DFT-PBEsol run on Heusler TiCo₂Al, under uniaxial strain of +3% in the [001] direction, other dimensions fixed finished: net magnetization = 0.24 Bohr magnetons per atom [experimental value: unstrained TiCo2Al (Fm-3m): saturation moment per atom = 0.185 μB]
DFT (r2SCAN) run on La₂Ni₃MnPb₄ (P4̄m2) (remark: not the ground state) finished: mean atomic volume = 22.5 Å³ per atom